Computed values

1. Mg<sub>8</sub>S<sub>3</sub>O<sub>5</sub> (C2, no. 5): MACE-MPA-0 (machine-learned potential) cell volume per atom 16.2 Å^3/atom
2. LaZn<sub>3</sub>Pb<sub>2</sub> (P6/mmm, no. 191): PET-OMat-S (machine-learned potential) cell volume per atom 24.9 Å^3/atom
3. Ti<sub>2</sub>CSe<sub>2</sub> (I4/mmm, no. 139): rev-vdW-DF2 cell volume per atom 19.4 Å^3/atom
4. Mg<sub>2</sub>Zn<sub>2</sub>SnSiO<sub>8</sub> (Imm2, no. 44): rigid-ion Morse (force field) cell volume per atom 10.6 Å^3/atom
5. AlGa<sub>2</sub>N<sub>3</sub> (P3m1, no. 156): PBEsol cell volume per atom 11.1 Å^3/atom
6. Ni<sub>3</sub>Si (Pm-3m, no. 221): LDA cell volume per atom 10.1 Å^3/atom
7. InTe (P63/mmc): PBE+D3(BJ) cell volume per atom 35.4 Å^3/atom [experimental value: InTe (Fm-3m): volume 29.22 Å³/atom (diffraction)]
8. ScGaN<sub>2</sub> (R-3m, no. 166): PET-OMAD-S+D3(BJ) (machine-learned potential) cell volume per atom 10.1 Å^3/atom
9. CaMgRb<sub>2</sub>F<sub>6</sub> (Fm-3m, no. 225): PET-MAD-S 1.6+D3(BJ) (machine-learned potential) cell volume per atom 15.1 Å^3/atom
10. 2H-WTe<sub>2</sub> (P6<sub>3</sub>/mmc, no. 194): LDA cell volume per atom 24.4 Å^3/atom
11. Y<sub>2</sub>In<sub>2</sub>Sc<sub>4</sub>Al<sub>3</sub>GaN<sub>12</sub> (C2, no. 5): MACE-MPA-0 (machine-learned potential) cell volume per atom 11.5 Å^3/atom
12. chalcopyrite CdGeAs<sub>2</sub> (I-42d, no. 122): PBE cell volume per atom 26.3 Å^3/atom